We ran PBEsol on UCu2As2 (P-3m1) and found that its volume per atom is 17.9 Å3/atom. When Co2Pt2Ni3 (R3m) is calculated with PBEsol, the volume per atom is 12.1 Å3/atom. When Sc4SbS2 (Cmcm) is calculated with PET-MAD-S 1.6 (machine-learned potential), the volume per atom is 20.4 Å3/atom. We ran r²SCAN+rVV10 on Zr3SSe5 (Cm) and found that its volume per atom is 25.3 Å3/atom. When Sc3Rh2Cu (P2/m) is calculated with PBEsol, the volume per atom is 16.3 Å3/atom. When Ba2MgGa2As4 (C2/m) is calculated with SevenNet-0 (machine-learned potential), the volume per atom is 26.4 Å3/atom. When Cd4Zn6Te3SSe6 (Pm) is calculated with Stillinger-Weber (force field), the volume per atom is 26.0 Å3/atom. When AgZnGa (P3m1) is calculated with HSE06, the volume per atom is 16.8 Å3/atom. When VWIrRh5 (Amm2) is calculated with MS-B86bl, the volume per atom is 13.8 Å3/atom. We ran r2SCAN on KRuS3 (R-3m) and found that its volume per atom is 22.9 Å3/atom. When ZrCoCuSi2 (F222) is calculated with r2SCAN, the volume per atom is 13.8 Å3/atom. We ran PET-MAD-S 1.6 (machine-learned potential) on Ir3InAl2 (P4/mmm) and found that its volume per atom is 14.6 Å3/atom. We ran PET-MAD-S 1.6 (machine-learned potential) on CsCuF3 (I4/mcm) and found that its volume per atom is 16.3 Å3/atom. When Sc2PdAu (P4/mmm) is calculated with MACE-MPA-0 (machine-learned potential), the volume per atom is 19.0 Å3/atom. We ran vdW-DF3-opt2 on La3Zn2 (I4/mmm) and found that its volume per atom is 27.6 Å3/atom. We ran HSE06 on ordered Sn0.5Si0.5O2 (F-43m) (remark: doubtful: the cell isn't fully relaxed) and found that its volume per atom is 22.1 Å3/atom. We ran PBEsol on Pt6Zn8Al (R-3) and found that its volume per atom is 15.8 Å3/atom. We ran SevenNet-0 (machine-learned potential) on Ba4Hg2AsP3 (P1) (remark: doubtful: it relaxed to a cell whose proportions differ from the given one's by over 8%) and found that its volume per atom is 32.8 Å3/atom. We ran PBEsol on Pd2OCl2 (I41/amd) and found that its volume per atom is 19.6 Å3/atom. We ran SCAN+rVV10 on SnPbSeTe (C2) and found that its volume per atom is 31.0 Å3/atom. When hexagonal WC (P-6m2) is calculated with PBEsol, the volume per atom is 10.3 Å3/atom. In the lab, it shows a volume of 10.38 Å³/atom (diffraction). When Hg4SeSTe2 (C2) is calculated with r2SCAN, the volume per atom is 31.5 Å3/atom. We ran PET-OMat-S (machine-learned potential) on Y5PtSe4 (I4/mmm) and found that its volume per atom is 24.3 Å3/atom. We ran r²SCAN+rVV10 on Ta5Fe (P4/mmm) and found that its volume per atom is 16.7 Å3/atom.